Calculated properties

- AlCLuO (P6<sub>3</sub>mc, hexagonal): vdW-DF2 average electron effective mass 0.49 m_0
- Bi<sub>2</sub>S<sub>2</sub>Te (I4/mmm, tetragonal): HISS lowest optical-branch frequency at the BZ center (negative for an imaginary mode) -67.13 cm⁻¹
- K2PtCl6-type Cl<sub>6</sub>Rb<sub>2</sub>Ti: DFT-PBEsol V/N 27.0 A^3/atom [lab value: volume = 27.13 Å³/atom (diffraction)]
- fct CoPt: MACE-MPA-0 (machine-learned potential) (remark: without LO-TO splitting) highest-frequency Γ mode without LO–TO splitting 190 cm⁻¹
- CuGeSbTe (R3m, rhombohedral), keeping the CuGeAsTe lattice: HSE12s density of electronic states g(E) within roughly 0.2 eV on either side of the Fermi level 0.086 states/eV per atom
- F<sub>5</sub>SSeSi (Cm, monoclinic): rVV10 formation energy per atom -2.19 eV per atom
- CdTe (Cmc2<sub>1</sub>, orthorhombic): DFT (r2SCAN) V/N 35.3 A^3/atom [lab value: CdTe (F-43m): volume = 34.01 Å³/atom (diffraction)]
- ordered Cd<sub>0.5</sub>Mg<sub>0.5</sub>Se<sub>0.25</sub>Te<sub>0.75</sub> (R3m, rhombohedral): DFT (r2SCAN) static dielectric constant ε<sub>0</sub> 8.7